Q: What does PBEsol give for Y3RuGe2 in Pnma?
A: The calculated electronic band gap is 0.00 eV.

Task: estimate the HSE06 result for SnRu in No. 198.
Answer: calculated electronic band gap 0.42 eV

Task: estimate the HSE06 result for SnZnCu₂Se₂S₂ in No. 31.
Answer: calculated electronic band gap 1.05 eV

Task: estimate the HSE06 result for Ca₂BaP₂ in No. 164.
Answer: calculated electronic band gap 2.16 eV

Q: What does r²SCANh give for wurtzite-derived MoZn₃N₄?
A: The calculated electronic band gap is 3.21 eV.

Q: What does HSE06 give for Ge₃Sb₄O₁₂ in No. 220?
A: The calculated electronic band gap is 4.80 eV.

Task: estimate the HSE06 result for Ca7Mo4O19 in C2/m.
Answer: calculated electronic band gap 3.46 eV

Q: What does r²SCANh give for Zn₂SiS₄ in No. 121?
A: The calculated electronic band gap is 4.11 eV.

Q: What does PBE0 give for Sn₂Cs₃I₇ in No. 139?
A: The calculated electronic band gap is 1.62 eV.

Q: What does r²SCAN+rVV10 give for defect chalcopyrite mercury gallium telluride?
A: The calculated electronic band gap is 1.15 eV.

Q: What does HSE06 give for NdGeH in No. 63 (remark: 4f levels left out)?
A: The calculated electronic band gap is 0.00 eV.

Q: What does r²SCAN+D4 give for LaWN3 in R3m?
A: The calculated electronic band gap is 0.92 eV.
As measured, LaWN3 (R3c) has a band gap of 1.2 eV (powder).

Task: estimate the HSE06 result for Zn₂MgP₂ in No. 164.
Answer: calculated electronic band gap 1.19 eV

Q: What does DD-r²SCANH with spin-orbit coupling give for TiBa₃O₅ in No. 140?
A: The calculated electronic band gap is 5.18 eV.

Task: estimate the G0W0 with spin-orbit coupling result for TaLaBa₂O₆ in No. 12.
Answer: calculated electronic band gap 5.54 eV

Q: What does r²SCAN+rVV10 give for BaHgSn2 in Cmcm?
A: The calculated electronic band gap is 0.00 eV.